Computed values

Formula  Symmetry  Case  Method  Remark  Result  expt.
Al4PAs2Sb  I-4, no. 82  -  r²SCAN  -  hole mass (harmonic mean over directions) 0.284 m_e; highest zone-centre vibration of the computed cell 392.4 cm⁻¹  -
GaPtTi  P63/mmc, no. 194  -  HSE06  -  density of states within about 0.2 eV of the Fermi level 0.394 states/eV per atom  -
ZnCaGeH  P4/nmm, no. 129  -  BEEF-vdW  doubtful: it relaxed to a cell whose proportions differ from the given one's by over 8%  volume 17.6 Å³/atom  -
SnRh5  R32, no. 155  -  vdW-DF3-opt2  -  density of states within about 0.2 eV of the Fermi level 1.644 states/eV per atom  -
Tl2AgIrCl6  P-3m1  -  TASK  -  computed smallest direct gap 2.684 eV  -
WTaO4  P-421m, no. 113  -  PBEsol  -  computed band gap 0.00 eV  -
RbCl2F  P4/mmm, no. 123  +1% uniaxial strain along [100], other dimensions held  vdW-DF-C09  -  energy relative to the unstrained cell 0.299 meV/atom; uniaxial stress, positive in tension 0.377 GPa  -
MgCdHgS3  Cm  -  r²SCAN  -  energy of formation -0.88 eV/atom  -
ZnAu2AlBa  I-4m2, no. 119  -  r²SCAN  -  density of states within about 0.2 eV of the Fermi level 0.486 states/eV per atom; Drude plasma energy (mean over directions) 4.985 eV; Drude plasma energy (in the basal plane) 5.628 eV; Drude plasma energy (along c) 3.346 eV; resistivity times mean free path, ρλ (mean over directions) 14.57 10⁻¹⁶ Ω m²; resistivity times mean free path, ρλ (in the basal plane) 11.28 10⁻¹⁶ Ω m²  -
Rb2KCsTe2  P-3m1, no. 164  -  r2SCAN-L  -  energy of formation -1.13 eV/atom  -
AlSb  F-43m  +2% uniaxial strain along [110]  PBEsol  -  volume 29.4 Å³/atom  unstrained AlSb (F-43m): volume 28.86 Å³/atom (diffraction)
w-boron monoarsenide  -  -  AM05  -  computed smallest direct gap 2.129 eV  BAs (F-43m): smallest direct gap 4.12 eV (298 K, ellipsometry)